| Formula | Symmetry | Case | Theory | Remark | Result | experimental value |
|---|---|---|---|---|---|---|
| monoclinic SnWSe<sub>4</sub> | P2/m | - | LDA | - | DOS near E<sub>F</sub> (about ±0.2 eV) 0.391 states/eV per atom | - |
| CdBeF4 | Cmmm | - | mBJ | - | average electron effective mass 0.70 m_0 | - |
| rhombohedral Ag<sub>2</sub>TaNbO<sub>6</sub> | R-3 | - | GGA-PBEsol | - | volume 12 Å³/atom | - |
| monoclinic HfZrGe<sub>2</sub>O<sub>8</sub> | P2 | +1.12% shear, axes [010] and [001] | r²SCAN | - | mean NN distance 1.913 angstrom; shortest Hf–neighbor distance in the first coordination shell 2.015 angstrom; maximum first-shell Hf–neighbour separation r<sub>max</sub> 2.171 angstrom | - |
| MoSeTe | R3m | - | HSE06@PBE | - | computed band gap 0.9 eV | - |
| tetragonal MnAlSn | P4/nmm | - | GGA-PBEsol | - | density ρ 6.597 g/cc; mean NN distance 2.619 angstrom; cell parameter a 4.060 angstrom; unit-cell edge length c 6.127 angstrom; mean distance d<sub>avg</sub> of the 9 nearest atoms from the Sn site 2.799 angstrom | - |
| MAX-phase Nb<sub>2</sub>CGe | - | - | r²SCAN | - | heat of formation -0.6 eV per atom | - |
| monoclinic InAl<sub>3</sub>N<sub>4</sub> | Cm | - | PET-MAD-S 1.6 (machine-learned potential) | - | heat of formation -1.2 eV per atom | - |
| cubic sodium hydride (NaH) | Fm-3m | (001) plane strained biaxially by +0.5% | SevenNet-0 (machine-learned potential) | - | volume 14 Å³/atom | unstrained NaH (Fm-3m): volume = 14.53 Å³/atom (diffraction) |
| FeSi-type manganese monosilicide | - | +1% [110] uniaxial strain | GGA-PBEsol | - | DOS near E<sub>F</sub> (about ±0.2 eV) 0.663 states/eV per atom; spin polarization P close to the Fermi level -47.55 %; largest on-site spin moment 1.039 μ_B | unstrained MnSi (cubic B20, P213): ordered moment = 0.4 μB (for Mn, helimagnetic ordered state) |
| MoSnSe4 | - | sheet | GGA-PBE | - | workfunction 5.1 eV | - |
| tetragonal Sr<sub>3</sub>HfNb<sub>2</sub>O<sub>9</sub> | P4/mmm | - | GGA-PBEsol | - | DOS near E<sub>F</sub> (about ±0.4 eV) 0.165 states/eV per atom | - |
| antiperovskite Na<sub>3</sub>OCl | - | (111) plane strained biaxially by +2% | LDA | - | average electron effective mass 0.35 m_0 | - |
| hexagonal silica (SiO<sub>2</sub>) | P6<sub>2</sub>22 | -3.6% [1-100] uniaxial strain | GLLB-SC | - | average electron effective mass 0.56 m_0 | SiO2 (amorphous): electron mass = 0.5 m_e (film, tunnelling effective mass, thermally grown thin oxide, Fowler-Nordheim tunnelling) |
| hexagonal Ti<sub>3</sub>Sn | - | - | GGA-PBEsol | - | DOS near E<sub>F</sub> (about ±0.2 eV) 1.022 states/eV per atom | - |
| ZrO2 | P42/nmc | -1% uniaxial strain along [100] | HSE06@PBE | - | computed minimum direct band gap 6.173 eV | ZrO2 (tetragonal, P42/nmc): smallest direct gap = 5.87 eV (film, nanostructure, 5 nm layers in Al2O3 nanolaminate, Al2O3 absorption subtracted, optical transmission and reflection) |
| MgBi2 | P6/mmm | - | GGA-PBEsol | doubtful | DOS near E<sub>F</sub> (about ±0.2 eV) 0.613 states/eV per atom; ⟨v<sub>F</sub>⟩ 8.570 10⁵ m/s | - |
| Ba2PbSnO6 | P4/mmm | - | MACE-MPA-0 (machine-learned potential) | - | volume 16 Å³/atom | - |
| rhombohedral HgSnCO | R3m | - | MACE-MPA-0 (machine-learned potential) | - | volume 17 Å³/atom | - |
| rhombohedral BiAlO<sub>3</sub> | R3m | (0001) plane strained biaxially by +0.5% | PET-OMat-S (machine-learned potential) | - | volume 12 Å³/atom | - |
| trigonal Ge<sub>5</sub>Si<sub>2</sub>C | P3m1 | - | SCAN | doubtful: it includes the strain energy of another functional's geometry | heat of formation 0.4 eV per atom | - |
| rhombohedral InAlO<sub>3</sub> | R3c | (10-10) plane strained biaxially by +1% | HSE06@PBE | - | computed minimum direct band gap 3.735 eV | - |
| trigonal W<sub>4</sub>SSe<sub>7</sub> | P3m1 | - | GFN1-xTB (tight binding) | - | average electron effective mass 0.69 m_0 | - |
| Ge5 S1 Se1 Te3 | Cm | under uniaxial strain of +1% in the [010] direction | GGA-PBE | - | cell parameter a 7.507 angstrom; unit-cell edge length b 4.141 angstrom; unit-cell edge length c 16.70 angstrom; density ρ 5.520 g/cc; mean NN distance 2.686 angstrom; shortest Se–neighbor distance in the first coordination shell 2.640 angstrom | - |